Computed values

| Crystal | Symmetry | Theory | Volume [Å³/atom] | lab value |
|---|---|---|---|---|
| AgCNS | P63mc | DFT-PBE | 24 | AgCNS (C2/c): volume = 17.71 Å³/atom (diffraction) |
| zinc-blende ruthenium mononitride | - | DFT-r2SCAN | 12 | - |